Calculated properties

At the MACE-MPA-0 (machine-learned potential) level, orthorhombic La2RhPdGe4 in Amm2 shows a formation energy of -0.86 eV/atom.
At the HSE06 hybrid DFT level, orthorhombic AgGaSTe in I212121 shows a formation energy of -0.49 eV/atom.
According to PET-MAD-S 1.6 (machine-learned potential), NbW4Mo5 in P4/mmm has a formation energy of -0.03 eV/atom.
According to r2SCAN meta-GGA, hexagonal ordered Hf0.5Ti0.5N in P63/mmc has a formation energy of -1.88 eV/atom.
At the optB86b-vdW level, tetragonal LaPtInGa2 in P4/nmm (remark: doubtful: it includes the strain energy of another functional's geometry) shows a formation energy of -0.78 eV/atom.
At the HSE06 hybrid DFT level, orthorhombic Zr2ZnAl in Amm2 (remark: doubtful: it includes the strain energy of another functional's geometry) shows a formation energy of -0.38 eV/atom.
According to HSE06 hybrid DFT, La3RuIn in P63/mmc (remark: doubtful: it includes the strain energy of another functional's geometry) has a formation energy of -0.51 eV/atom.
According to HSE06 hybrid DFT, monoclinic Rb2TiBr4I2 in C2/m has a formation energy of -1.56 eV/atom.
According to DFT (PBEsol), tetragonal Ca2Au10AlGa in P-4m2 has a formation energy of -0.46 eV/atom.
According to PET-MAD-S 1.6 (machine-learned potential), tetragonal BaAu2InSn in P4/nmm has a formation energy of -0.65 eV/atom.
At the r2SCAN+SOC level, tetragonal TaRu3Si2 in P4/mmm (remark: doubtful: it includes the strain energy of another functional's geometry) shows a formation energy of -0.58 eV/atom.
According to MS2, monoclinic Ba2Cu3AgO4 in C2/m (remark: doubtful: it includes the strain energy of another functional's geometry) has a formation energy of -1.36 eV/atom.
At the MACE-MPA-0 (machine-learned potential) level, orthorhombic FeCoSi in Pnma shows a formation energy of -0.41 eV/atom.
At the MS0 level, orthorhombic TaNbVGe2 in Pmc21 (remark: doubtful: it includes the strain energy of another functional's geometry) shows a formation energy of -0.39 eV/atom.
At the DFT (PBEsol) level, rhombohedral WTe3O12 in R-3 (remark: doubtful: two programs disagree under PBEsol) shows a formation energy of -1.25 eV/atom.
At the HSE06 hybrid DFT level, orthorhombic Sc6Ir5Pt in Cmmm (remark: doubtful: it includes the strain energy of another functional's geometry) shows a formation energy of -1.24 eV/atom.
According to r2SCAN meta-GGA, hexagonal Zr4GaSnC2 in P-6m2 has a formation energy of -0.90 eV/atom.
According to MS-B86bl, Pd2Ni5 in R-3m (remark: doubtful: it includes the strain energy of another functional's geometry) has a formation energy of 0.06 eV/atom.
According to r2SCAN meta-GGA, trigonal HfTiNbN3 in P3m1 has a formation energy of -1.65 eV/atom.
According to DFT (PBEsol), Ti2CrAg in P4/mmm has a formation energy of -0.04 eV/atom.
At the DFT-LDA level, rhombohedral MgHf2C in R-3m (remark: doubtful: it includes the strain energy of another functional's geometry) shows a formation energy of -0.52 eV/atom.
According to HSE06 hybrid DFT, monoclinic Ag2Te2Se in C2/m (remark: doubtful: it includes the strain energy of another functional's geometry) has a formation energy of 0.05 eV/atom.
At the r2SCAN+SOC level, BiGaSe3 in P21/m (remark: doubtful: it includes the strain energy of another functional's geometry) shows a formation energy of -0.43 eV/atom.
According to MACE-MPA-0 (machine-learned potential), monoclinic Ca2Pd2Ge in C2/c has a formation energy of -0.78 eV/atom.
At the r2SCAN+D4 level, In4P3As in R3m (remark: doubtful: it includes the strain energy of another functional's geometry) shows a formation energy of -0.37 eV/atom.
At the DFT (PBEsol) level, tetragonal LiBS2 in I-42d shows a formation energy of -0.86 eV/atom.
According to PET-OMAD-S (machine-learned potential), tetragonal SrAu2ZnSn in I-4m2 has a formation energy of -0.52 eV/atom.
As measured, UNi5 (F-43m) has a formation enthalpy of -237.2 kJ/mol (295 K, solution calorimetry in liquid aluminium). According to r2SCAN-L, cubic UNi5 in F-43m (remark: doubtful: it includes the strain energy of another functional's geometry) has a formation energy of -0.25 eV/atom.
At the BEEF-vdW level, LaZn3Si in I4mm (remark: doubtful: it includes the strain energy of another functional's geometry) shows a formation energy of -0.43 eV/atom.
At the MACE-MPA-0+D3(BJ) (machine-learned potential) level, orthorhombic MgCdSeTe in I212121 shows a formation energy of -0.73 eV/atom.
According to DFT (PBEsol), tetragonal K2TlFeO4 in I-4 (remark: not the ground state) has a formation energy of -1.24 eV/atom.
At the PET-OMat-S (machine-learned potential) level, triclinic Pd8Cd3Ga in P1 shows a formation energy of -0.38 eV/atom.